When Zn2SnSiO6 in R3, no. 146 (+1.12% [0001]/[1-100] shear strain) is calculated with PBE0@PBE, the computed band gap is 4.35 eV.
We ran rev-vdW-DF2 on WNbP2Br2 in P-6m2 (+1.6% biaxial strain in the (0001) plane, other dimensions held) and found that its computed band gap is 0.00 eV.
When MgHg3Zn2S6 in P3m1 (-2.25% uniaxial strain along [0001], other dimensions held) is calculated with PBE, the computed band gap is 0.39 eV.
We ran PBE on gallium arsenide in Fm-3m, no. 225 (in the InAs lattice) and found that its computed band gap is 0.00 eV. Measurements on unstrained GaAs (F-43m) find a band gap of 1.42 eV (296 K, photoluminescence peak).